- orthorhombic PbBr2, under an applied pressure of 2 GPa: DFT (PBEsol) V/N 27.9 Å³ per atom [measured: PbBr2 (Pnma) at ambient pressure: volume 30.34 Å³/atom (diffraction)]
- monoclinic BaGaH5 in P21, #4: DFT-LDA (remark: doubtful: this method may have relaxed the cell to another structure than the given one) V/N 12.2 Å³ per atom